| formula | symmetry | theory | calculated E_g [eV] | lab value |
|---|---|---|---|---|
| Y₂TlPb₃ | Amm2 | r²SCAN | 0.0 | - |
| Ga₂Te₃ | Cc | r²SCAN | 1.0 | Ga2Te3 (sphalerite, F-43m): band gap = 1.35 eV (298 K) |
| VBO₄ | I-4 | r2SCAN+rVV10 | 3.3 | - |
| Li₄Ni₃Sn₅O₁₆ | P1 | HSE06 | 2.0 | - |
| AgSc₁₆W₁₅N₄₈ | P1 | HSE06 | 1.2 | - |
| Cs₆SBr₄ | R-3c | HSE06 | 3.0 | - |
| PSe | P2₁/c | HSE06 | 2.9 | - |
| GeAs₂Se₄ | R-3m | r2SCAN+rVV10 | 0.6 | - |
| BaAu₂Se₂ | I4₁/amd | r²SCAN | 1.7 | - |
| SrAl2O4 | P6322 | HSE06 | 5.2 | SrAl2O4 (P21): optical gap = 6.5 eV (onset of fundamental absorption in VUV spectra) |
| scheelite-type BaWO₄ | - | r2SCAN+rVV10 | 5.2 | - |
| V3Co | Pm-3n | r²SCAN | 0.0 | - |
| La₇BiTa₈O₈N₁₆ | Fmm2 | HSE06 | 2.2 | - |
| half-Heusler LiInGe | - | r2SCAN+rVV10 | 0.0 | - |
| AgAlP₂S₆ | C2 | HSE06 | 2.8 | - |
| Ca₃Ga₃NbSi₂O₁₄ | P321 | HSE06 | 5.3 | - |
| InGaO₃ | R-3 | HSE06 | 3.4 | InGaO3 (β-Ga2O3 type, C2/m): band gap = 3.3 eV (approximate) |
| wadsleyite (Mg₂SiO₄) | Imma | HSE06 | 6.7 | Mg2SiO4 (Pnma): optical gap = 8.4 eV (optical absorption and reflectivity) |
| TiSnO₄ | P2₁2₁2 | HSE06 | 4.2 | - |
| Ca₁₆IrSi₇O₃₂ | Cm | HSE06 | 2.0 | - |
| Sc₂HfN | Immm | r2SCAN+rVV10 | 0.0 | - |
| Mn15Ni16Ag | Fm-3m | r²SCAN | 0.0 | - |
| VO2(B) | C2/m | r2SCAN+U+rVV10 | 0.0 | band gap = 0.6 eV (give or take 0.1, in a phase that strain holds, at an unstated temperature, by infrared spectroscopy and ellipsometry, on a twinned crystal) |
| LiCa₂Ge₂ | C2/m | HSE06 | 0.0 | - |
| CaZnSnS₄ | Fdd2 | r²SCAN | 2.6 | - |
| Pt₃BiSbSe₂ | C2/m | r²SCAN | 0.0 | - |
| GaSb₂Te₂Cl₄ | P-1 | r2SCAN+rVV10 | 0.8 | - |
| Magnéli phase V₅O₉ | P-1 | HSE06 | 1.5 | band gap = 0.2 eV |
| Ra₄Sb₄Se₁₁ | Pnnm | HSE06 | 1.7 | - |
| Ca3Al8MoO16 | P1 | r²SCAN | 2.3 | - |
| Ta₅NbC₄ | C2/m | GGA-PBEsol | 0.0 | - |
| rock-salt BaS | - | evGW0 | 4.1 | band gap = 4.0 eV |